{"compound": "PbBr2", "space_group": "P63mc", "system": "sheet, 1 layer", "observed": "bulk PbBr2 (Pnma): optical gap = 3.93 eV (8 K, two-photon excitation spectroscopy)", "method": "HSE06@PBE", "calculated E_g [eV]": 3.65}
{"compound": "Sn₄PbSrBa₂O₁₂", "space_group": "I4/mmm", "method": "r²SCAN", "calculated E_g [eV]": 1.88}
{"compound": "SnGe", "space_group": "F-43m", "system": "(110) surface, 6.5 Å film, hydrogen-capped", "method": "r²SCAN", "calculated E_g [eV]": 1.24}
{"compound": "rock-salt NaCl", "space_group": "Fm-3m", "system": "(110) surface, 4.0 Å film", "observed": "bulk NaCl (Fm-3m): band gap = 8.7 eV (single crystal, direct)", "method": "HSE06@PBE", "calculated E_g [eV]": 5.77}